Computed values

Q: What does DFT-PBEsol give for tetragonal GaBAs2 (P-4m2, No. 115) (-3.6% uniaxial strain along [110])?
A: The bulk modulus is 102 GPa.

Q: What does PET-OMat-S (machine-learned potential) give for rhombohedral potassium bromate (R3m, No. 160)?
A: The bulk modulus is 13 GPa.
Experimentally, it has a bulk modulus of 18.8 GPa (powder, high-pressure X-ray diffraction).

Task: estimate the DFT-r2SCAN result for TaNbMo2 (Cmm2).
Answer: bulk modulus 226 GPa

Q: What does DFT (LDA) give for tetragonal TiCuAl (I4mm, No. 107)?
A: The bulk modulus is 144 GPa.

Task: estimate the PET-OMAD-S (machine-learned potential) result for NiAs-type titanium arsenide (P63/mmc, No. 194).
Answer: bulk modulus 117 GPa

Task: estimate the DFT-PBE result for CsCl-type CaPd (Pm-3m).
Answer: bulk modulus 56 GPa

Task: estimate the DFT-PBEsol result for hexagonal LaCu2 (P6/mmm, No. 191).
Answer: bulk modulus 75 GPa

Task: estimate the DFT-PBEsol result for MoTaW2 (P4/mmm).
Answer: bulk modulus 286 GPa

Task: estimate the PET-OMat-S (machine-learned potential) result for rhombohedral InGaNAs (R3m, No. 160).
Answer: bulk modulus 66 GPa

Q: What does DFT-PBEsol give for cubic LuRu2Sn (Fm-3m, No. 225)?
A: The bulk modulus is 176 GPa.

Q: What does DFT-PBEsol give for rocksalt scandium nitride?
A: The bulk modulus is 214 GPa.
Measurements on it find a bulk modulus of 221 GPa (powder, synchrotron XRD in a diamond anvil cell to 53.9 GPa).

Task: estimate the DFT-PBEsol result for cubic Li2RhGa (F-43m, No. 216).
Answer: bulk modulus 92 GPa

Q: What does DFT (LDA) give for cubic CuNiAl2 (Fm-3m, No. 225)?
A: The bulk modulus is 167 GPa.

Task: estimate the PET-OMAD-S (machine-learned potential) result for cubic barium fluoride.
Answer: bulk modulus 63 GPa
Measurements on it find a bulk modulus of 56.9 GPa (fluorite, single crystal, from stiffness constants).

Q: What does DFT-PBEsol give for rock-salt HfC (Fm-3m)?
A: The bulk modulus is 255 GPa.
When it is measured, the bulk modulus is 241 GPa (298 K).

Task: estimate the DFT-PBEsol result for C54 RuAl2.
Answer: bulk modulus 180 GPa